First-principles data

Formula	Space group	Case	Method	Result	experiment
HfZr2Ag	Cmmm	-	optB86b-vdW	density of electronic states g(E) within roughly 0.4 eV on either side of the Fermi level 0.870 states/eV per atom	-
CdLa3O	Pm-3m	+2% uniaxial strain along [110]	PBEsol	V/N 25.3 Å^3/atom	-
LaCuSnS3	P21/m	+2% biaxial strain in the (001) plane	PBEsol	E_strained − E_unstrained 3.134 meV atom⁻¹; average of the two in-plane principal stresses (tension taken as positive) 1.063 GPa	-
LaCuO2	P63/mmc	-	PBEsol	V/N 17.7 Å^3/atom	LaCuO2 (R-3m): volume 18.10 Å³/atom (diffraction)
Ti3InN	Pm-3m	+1% biaxial strain in the (001) plane	HSE06	E_strained − E_unstrained -8.336 meV atom⁻¹; average of the two in-plane principal stresses (tension taken as positive) -2.073 GPa	-
In2Al2N3Sb	Pm	+3% biaxial strain in the (100) plane	PBEsol	V/N 17.1 Å^3/atom	-
anti-K2NiF4-type Sr4Sb2O	-	-	PBEsol+SOC	directionally averaged hole effective mass (harmonic mean) 0.235 m_0	-
NaCd2InSe3S	Cm	-	HSE06	computed direct band gap 2.024 eV	-
SnBi2Se2Te2	R3m	-0.8% biaxial strain in the (0001) plane	vdW-DF-cx	E_strained − E_unstrained 0.962 meV atom⁻¹; average of the two in-plane principal stresses (tension taken as positive) -0.531 GPa	-
rhombohedral MoS2	-	-	rSCAN	computed energy band gap 1.09 eV	-
HgZnTe2	P-4m2	-1.5% biaxial strain in the (001) plane	GW (G0W0@r2SCAN)	computed energy band gap 0.80 eV	-
InAl2P2Sb	P3m1	-	PBEsol	single-crystal elastic constant C33 127.4 GPa; single-crystal elastic constant C44 22.76 GPa; polycrystalline Poisson's ratio ν (Hill average) 0.319; empirically estimated Vickers hardness 3.886 GPa; longitudinal acoustic velocity (polycrystalline average) 4.926 km s⁻¹; transverse elastic wave velocity in the polycrystal 2.542 km s⁻¹	-